Calculations on B8 barium monoxide (under an applied pressure of 12 GPa) with HSE06 yield a computed energy band gap of 3.7 eV. In experiments on BaO (rocksalt, Fm-3m) at ambient pressure, the band gap is 4.0 eV.
Calculations on triclinic MnGe₂F₆ [P1̄] with GW (G₀W₀@HSE06) yield a computed energy band gap of 6.6 eV.
Calculations on tetragonal Sc₅MnPd₄ [P4/mmm] (in the ferromagnetic phase) with HSE06 yield a computed energy band gap of 0.0 eV.
Calculations on tetragonal In₄AlP₄As [I4̄m2] with HSE06 yield a computed energy band gap of 1.5 eV.
With HSE06, we obtain for rhombohedral In₆WO₁₂ [R3̄] ((101̄0) plane strained biaxially by +1.6%) a computed energy band gap of 3.5 eV.
Calculations on triclinic CuMnO₂ [P1̄] with PBEsol yield a computed energy band gap of 0.4 eV.
Calculations on tetragonal ditantalum silicide [I4/mcm] (+1.6% uniaxial deformation along [100], cell otherwise fixed) with r2SCAN yield a computed energy band gap of 0.0 eV. As measured, unstrained Ta2Si (I4/mcm) has a band gap of 0 eV (metallic, no gap).
With HSE06, we obtain for tetragonal Ti₂Ir₂Co₂ZnAl [P4̄m2] (remark: doubtful) a computed energy band gap of 0.0 eV.
Calculations on BiMnO3 [R3] with HSE06 (remark: not the ground state) yield a computed energy band gap of 1.3 eV. Experiment gives BiMnO3 (monoclinic distorted perovskite, C2/c) a band gap of 0.9 eV (powder, soft X-ray emission and absorption).
Calculations on cubic MgLaYAl [P4̄3m] with r2SCAN yield a computed energy band gap of 0.0 eV.
Calculations on monoclinic C₂₀F₁₈ [C2] with HSE06+D3 yield a computed energy band gap of 4.5 eV.
With HSE06, we obtain for Pb2AlNbO6 [Fm-3m] (+2.4% uniaxial strain along [110]) a computed energy band gap of 3.5 eV.